Computed values

With DFT-PBE, we obtain for a neutral Sb vacancy in BaHfSbBi (space group R3m) (28-atom cell) an average outward breathing displacement of the defect's nearest neighbours of 0.382 angstrom and a maximum change in position of a host atom of 0.389 angstrom.

With GW (G0W0@PBE), we obtain for PbSbAsO6 (space group P312) a computed band gap Eg of 3.6 eV.

With r2SCAN+rVV10, we obtain for the (111) surface plane of NiCu3 (space group Pm-3m) (4.1 Å thin film) (remark: doubtful: it includes the strain energy of another functional's geometry) a surface energy γ of 2.0 J/m2.

Calculations on Te substituting for As in GaAs (space group I-4m2) (under -3% of biaxial strain in the (001) plane, 1 in 16) with mBJ yield a computed widest gap in the density of states around EF of 1.365 eV and a computed E_LUMO − E_HOMO of 0.000 eV. Experiment gives undoped GaAs (phase not stated) a band gap of 1.4 eV (direct, absorption edge).

With DFT-PBEsol, we obtain for TiZrSrBaO6 (space group F-43m) an average ε∞ of 5.521, a directionally averaged long-wavelength refractive index of 2.350 and an optical birefringence (extraordinary minus ordinary) of 0.000.

Calculations on a neutral Ta vacancy (site 1 of 2) in LaYTa2O8 (space group C2) (24-atom cell) with DFT-r2SCAN yield a total magnetization of the cell of 1 μB and a highest spin moment of any atom of 0.300 μB.

Calculations on Sb3GaSeS3Te2 (space group Cm) with r2SCAN+D3(BJ) yield a formation energy of -0.3 eV per atom.

With DFT-PBEsol, we obtain for Va_Zn[0] in Zn4MgO5 (space group I-4) (vs. pure elements, 30 atoms/cell) a formation energy of 5.8 eV.

With DFT-r2SCAN, we obtain for Si_Al (site 2 of 5) in Al10WNb (space group P312) (substituted fraction x = 1/30) (remark: doubtful: the average over energy may be far from the value at the Fermi level itself, and can even change the other way) a D(E) averaged from about 0.4 eV below to about 0.4 eV above EF of 0.222 states/eV per atom.

Calculations on the (010) surface plane of MoWTa (space group Fmm2) (4.6 Å thin film) with DFT-PBE yield an average nearest-neighbor distance ⟨dNN⟩ of 2.618 angstrom, a distance between the top and bottom atomic planes of the slab of 2.342 angstrom and a minimum distance between any two atoms of 2.548 angstrom.

With DFT (LDA), we obtain for the (110) surface plane of B2 CsI (6.4 Å thin film) a VBM depth below vacuum of 5.2 eV. Experiment gives CsI (Pm-3m) an ionisation energy of 6.4 eV (photoemission threshold).

Calculations on O_i[0] in Hf6O (space group P-31c) (supercell of 42 atoms) with DFT-PBEsol yield a D(E) averaged from about 0.4 eV below to about 0.4 eV above EF of 0.579 states/eV per atom.

With DFT-PBEsol, we obtain for the (100) surface plane of InNi2Sb (space group Pmn21) (5.8 Å thin film) a D(E) averaged from about 0.2 eV below to about 0.2 eV above EF of 0.648 states/eV per atom.

With DFT-r2SCAN, we obtain for Y3ScIn2N6 (space group Pmmm) (remark: doubtful: it includes the strain energy of another functional's geometry) an energy of mixing ΔE_mix (reference states: Sc2InN3 and Y2InN3, both in space group Pmmm) of 27.31 meV atom⁻¹.

With PET-MAD-S 1.6 (machine-learned potential), we obtain for WTiO4 (space group Cmmm) a bulk elastic modulus of 241 GPa.

Calculations on the (10-10) surface plane of wurtzite BP (space group P63mc) (13.8 Å thin film) with WC yield a computed minimum direct band gap of 1.502 eV. Experimentally, BP (F-43m) has a smallest direct gap of 4.25 eV (film, photo- and electroreflectance).

Calculations on the (11-20) surface plane of Ti2PBr (space group P-6m2) (10.1 Å thin film) with vdW-DF2 yield a workfunction of 3.6 eV.

With DFT-PBE, we obtain for the (001) surface plane of monoclinic CuF2 (9.4 Å thin film) a D(E) averaged from about 0.2 eV below to about 0.2 eV above EF of 0.786 states/eV per atom.

With rev-vdW-DF2, we obtain for MoWTe4 (space group P-6m2) a single-crystal elastic constant C13 of 11.83 GPa, a single-crystal elastic constant C33 of 46.76 GPa, a single-crystal elastic constant C44 of 20.83 GPa and a polycrystalline Poisson's ratio ν (Hill average) of 0.185.

Calculations on the (11-20) surface plane of RuAg (space group P-6m2) (5.4 Å thin film) with DFT-r2SCAN (remark: doubtful: it includes the strain energy of another functional's geometry) yield a surface energy γ of 1.4 J/m2.

With rSCAN, we obtain for Sc2TaNbO8 (space group Cm) (remark: doubtful: it includes the strain energy of another functional's geometry) an energy of mixing ΔE_mix (reference states: ScTaO4 and ScNbO4, both in space group Cmc21) of 0.679 meV atom⁻¹.

Calculations on ZrGe3O8 (space group P2/m) with DFT-PBEsol yield an average volume per atom of 10 Å^3/atom.

Calculations on the (11-20) surface of Cd2SSe (space group R-3m) (5.9 Å film) with DFT-PBE yield a surface energy γ of 0.6 J/m2.

Calculations on Cd4CaSrSb4 (space group C2/m) with DFT-PBEsol yield a minimum distance between any two atoms of 2.843 angstrom.